With r2SCAN, we obtain for Sc3CoIrSn [I4/mmm] (remark: doubtful: it relaxed to a cell whose proportions differ from the given one's by over 8%) a magnetization M of 0.22 μB per atom.
Calculations on La3LuO6 [P3m1] (under 5 GPa pressure) with HSE06 yield a volume change of -3.693 %.
With r2SCAN, we obtain for MnPd2Pb [Fm-3m] (+2.4% biaxial strain in the (001) plane, other dimensions held) a magnetization M of 1.15 μB per atom.
With PBEsol, we obtain for K2AuH [R-3m] an elastic stiffness c33 of 27.94 GPa, an elastic stiffness c44 of 11.38 GPa, a polycrystalline Poisson's ratio ν (Hill average) of 0.290, a polycrystalline longitudinal sound velocity of 2.294 km s⁻¹, a speed of sound (shear waves, polycrystal) of 1.247 km s⁻¹ and a ΘD (elastic) of 136.5 K.
Calculations on Ti2Ru3Sn [P-3m1] with PET-OMat-S (machine-learned potential) (remark: without LO-TO splitting) yield an ω_max(Γ) of 249 cm-1.
With r2SCAN, we obtain for Zr3In [Pm-3n] a cell volume per atom of 22.5 Å3/atom. In experiments on Zr3In (Pm-3m), the volume is 22.18 Å³/atom (diffraction).
Calculations on AuIn [Pnma] with r2SCAN yield a N(E) within ~0.2 eV of EF of 0.289 states/eV per atom.
Calculations on Mg5S2Te3 [I-4m2] with SCAN+rVV10 yield a ΔHf of -1.22 eV per atom.
With r2SCAN, we obtain for AgHg2BS4 [I-4] (on the lattice of AgHg2BSe4) a lowest q = 0 optical phonon frequency ν_opt (minus sign if imaginary) of 17.11 cm-1.
With mBEEF, we obtain for Ti3S [R-3c] a ΔHf of -0.59 eV per atom.
With LDA, we obtain for β-diniobium nitride (remark: doubtful: it includes the strain energy of another functional's geometry) a ΔHf of -1.22 eV per atom. As measured, Nb2N (P-31m) has a formation enthalpy of -255.6 kJ/mol (298.15 K, combustion bomb calorimetry).
With r2SCAN, we obtain for ZrTa2W3 [P2/m] an electron-phonon coupling parameter of 0.722 and a mean free path of electrons at 300 K of 4.814 nm.
With HSE06, we obtain for HgIn4As4Te [R3m] a cell volume per atom of 29.7 Å3/atom.
With PET-MAD-S 1.6+D3(BJ) (machine-learned potential), we obtain for Cd3Zn2Te5 [R3m] (remark: without LO-TO splitting) an ω_max(Γ) of 194 cm-1.
Calculations on Nb2MoRu9 [P-3m1] with PBEsol (remark: without LO-TO splitting) yield an ω_max(Γ) of 227 cm-1.
With r2SCAN, we obtain for CsTlHfF6 [P312] a lowest q = 0 optical phonon frequency ν_opt (minus sign if imaginary) of -33.76 cm-1, a mean high-frequency relative permittivity of 2.121, a static refractive index n(0) averaged over directions of 1.456 and a birefringence (ne − no) of -0.075.
With HSE06+D3, we obtain for RhClBr2 [C2/m] a largest normal-mode wavenumber at the simulation cell's Brillouin-zone center of 311.7 cm-1.
With optB88-vdW, we obtain for SrMgAsBr [P4/nmm] a cell volume per atom of 27.3 Å3/atom.
With PBEsol, we obtain for V8CrW3 [C2/m] a cell volume per atom of 13.5 Å3/atom.
Calculations on MnSiAl [P42/mmc] with SevenNet-l3i5 (machine-learned potential) yield an elastic stiffness c44 of 39.60 GPa, a polycrystalline Poisson's ratio ν (Hill average) of 0.360, a polycrystalline longitudinal sound velocity of 7.313 km s⁻¹, a speed of sound (shear waves, polycrystal) of 3.424 km s⁻¹ and a ΘD (elastic) of 466.1 K.
Calculations on ScAlTa2O8 [Imm2] with PET-OMat-S (machine-learned potential) (remark: without LO-TO splitting) yield an ω_max(Γ) of 832 cm-1.
With PBEsol, we obtain for Ca2CO4 [Pnma] (on the lattice of Ca2SiO4) a calculated lowest direct band-gap energy E_dir of 3.425 eV.
With PBEsol on HSE06 bands with spin–orbit coupling, we obtain for Al2BAs3 [P3m1] (+1% biaxial strain in the (0001) plane) a spherically averaged electron mobility μn (300 K) of 1462 cm²/(V s), a mean electron mobility in the plane of strain at 300 K of 1847 cm²/(V s), an out-of-plane component of the electron mobility μn under in-plane strain (300 K) of 692.8 cm²/(V s), a p-type carrier mobility at 300 K (orientational average) of 360.4 cm²/(V s), a μh (strain-plane average, 300 K) of 473.6 cm²/(V s) and a mobility of holes along the normal to the strained plane at T = 300 K of 134.0 cm²/(V s).
Calculations on V2GaC [R3m] with LAK (remark: doubtful: it includes the strain energy of another functional's geometry) yield a ΔHf of -0.55 eV per atom.